{"formula": "CrHfN2 (chromium hafnium nitride)", "sg": "P4/mmm", "xc": "PBE", "longitudinal sound velocity vl (polycrystalline) [km s⁻¹]": 6.677, "transverse wave speed cT in a polycrystalline solid [km s⁻¹]": 3.966, "Debye temperature from elastic wave velocities [K]": 594.8}
{"formula": "TaBiS5 (tantalum bismuth sulfide)", "sg": "Pm", "xc": "PBE", "ρ_calc [g cm⁻³]": 4.292, "nearest-neighbor distance averaged over all atoms [angstrom]": 2.313, "lattice parameter a [angstrom]": 6.667, "length of lattice vector b [angstrom]": 3.688, "lattice constant c [angstrom]": 8.770, "∠(a, c) of the conventional cell [°]": 99.17}
{"formula": "KLaZr2O6 (potassium lanthanum zirconium oxide)", "sg": "P4/mmm", "case": "under 10 GPa", "xc": "PBE", "remark": "doubtful", "hole effective mass mh* harmonically averaged over directions [m₀]": 1.341}
{"formula": "Ni2GeSi", "sg": "Pmc21", "case": "+2.25% shear strain between [010] and [001]", "xc": "RPBE", "calculated band gap [eV]": 0.00}
{"formula": "BiNbTe4", "sg": "Imma", "case": "+1% biaxial strain in the (010) plane", "xc": "optB88-vdW", "V/N [A^3/atom]": 35.5}
{"formula": "TiTaCo6 intermetallic", "sg": "P4/mmm", "case": "+3.6% axial strain along [100] at fixed cross-section", "xc": "SevenNet-l3i5 (machine-learned potential)", "E(ε) − E(0) [meV per atom]": 10.77, "uniaxial tensile stress (negative in compression) [GPa]": 7.856}
{"formula": "γ-TiAl", "sg": "P4/mmm", "xc": "AM05", "formation energy from the elements [eV/atom]": -0.42, "experimental value": "formation enthalpy = -72.7 kJ/mol"}
{"formula": "HfZr3O8", "sg": "I-42m", "case": "+2% uniaxial strain along [110]", "xc": "PBEsol", "average transverse strain [%]": -0.637}